TiV2O6 (I4/mmm) by r2SCAN+U → mean atomic volume 8.9 Å³/atom
FeRuO4 (iron ruthenium oxide) (Pnc2, no. 30) by r²SCAN → G 97 GPa, Young modulus 253 GPa
Al2RhSe5 (aluminum rhodium selenide) (C2/m, no. 12) by r2SCAN+rVV10 → ΔHf -0.79 eV/atom
simple hexagonal Sn by r2SCAN+rVV10 → mean atomic volume 27.0 Å³/atom; vs measured: Sn (I41/amd): volume 27.06 Å³/atom (298 K, diffraction)